{"compound": "MgSn5O6", "space_group": "P4mm, #99", "system": "+2% equibiaxial strain in (001)", "method": "rev-vdW-DF2", "direction-averaged hole mass m_h (harmonic mean) [m₀]": 1.480, "strain energy per atom [meV per atom]": 6.766, "average in-plane stress (tensile positive) [GPa]": 3.065}
{"compound": "TaMnRu6", "space_group": "P4/mmm, #123", "method": "r2SCAN meta-GGA", "remark": "doubtful", "atomic volume [Å3/atom]": 14}
{"compound": "In2TeSe", "space_group": "P-6m2, #187", "method": "r²SCAN+D3(BJ)", "electron effective mass [m₀]": 0.09}
{"compound": "B2SbAs", "space_group": "Cm", "method": "GW (G₀W₀@r²SCAN)", "calculated direct band gap [eV]": 1.321}
{"compound": "Ir4Bi4TeS3", "space_group": "R3, #146", "method": "DFT-LDA", "electron effective mass [m₀]": 0.38}
{"compound": "Ta5Mn4Fe", "space_group": "P4/mmm, #123", "system": "under an applied pressure of 16 GPa", "method": "PBEsol+SOC", "magnetic moment [Bohr magnetons per atom]": 0.1}
{"compound": "ZrGe3O8", "space_group": "C2/m", "method": "HSE06@PBE", "calculated band gap [eV]": 3.8}
{"compound": "Ti2ZrMoS8", "space_group": "P2/m, #10", "system": "-1.5% [100] uniaxial strain", "method": "PBEsol+DMFT", "maximum dynamically screened moment of a d shell in the paramagnetic state [Bohr magnetons]": 0.688, "largest instantaneous d-electron local moment [Bohr magnetons]": 1.921, "quasiparticle mass enhancement factor m*/m_b": 1.461}
{"compound": "NbV3Rh12", "space_group": "Im-3m, #229", "method": "optB86b-vdW", "density of states within about 0.4 eV of the Fermi energy [states/eV per atom]": 0.742}
{"compound": "H2AlCl5", "space_group": "P1, #1", "method": "DFT-LDA", "electron effective mass [m₀]": 0.54}
{"compound": "FeMoS4Cl", "space_group": "P4/nmm, #129", "method": "rVV10", "ΔE_f [eV per atom]": -0.4}
{"compound": "Mg3MoN3", "space_group": "Cmcm, #63", "system": "+1.6% equibiaxial strain in (001)", "method": "rSCAN", "density of states within about 0.4 eV of the Fermi energy [states/eV per atom]": 0.103}
{"compound": "L10 NiPt", "system": "+2.4% biaxial (100) strain at constant perpendicular cell length", "method": "DFT-LDA", "density of states within about 0.2 eV of the Fermi energy [states/eV per atom]": 1.815, "mean Fermi speed [10⁵ m/s]": 2.832, "DOS spin polarization near E_F [%]": -27.47, "maximum spin magnetic moment on a single atom [Bohr magnetons]": 0.527, "strain energy per atom [meV per atom]": 24.15, "average in-plane stress (tensile positive) [GPa]": 11.71, "experiment": "unstrained Ni0.5Pt0.5 (alloy, Fm-3m): ordered moment = 0.28 μB (for Ni, magnetic diffuse neutron scattering)"}
{"compound": "gold monoselenide", "space_group": "C2/c, #15", "method": "r2SCAN meta-GGA", "density ρ [g/cm³]": 10.04, "average nearest-neighbor distance [angstrom]": 2.489, "unit-cell edge length a [angstrom]": 6.170, "cell length b [angstrom]": 4.769, "cell length c [angstrom]": 6.591, "interaxial angle β in the conventional cell [degrees]": 109.7}
{"compound": "Sr2TeBr2", "space_group": "R-3m, #166", "method": "r²SCAN+D3(BJ)", "C13 [GPa]": 10.90, "C33 [GPa]": 20.24, "C44 [GPa]": 6.94, "isotropic Poisson ratio (VRH)": 0.279}
{"compound": "MgCd5ZnTe7", "space_group": "R3m", "system": "-1% uniaxial strain along [11-20]", "method": "r2SCAN meta-GGA", "unit-cell edge length a [angstrom]": 4.584, "cell length c [angstrom]": 78.90, "density ρ [g/cm³]": 5.399, "average nearest-neighbor distance [angstrom]": 2.784, "shortest Te–neighbor distance in the first coordination shell [angstrom]": 2.651, "distance from Te to its farthest first-shell neighbor [angstrom]": 2.838}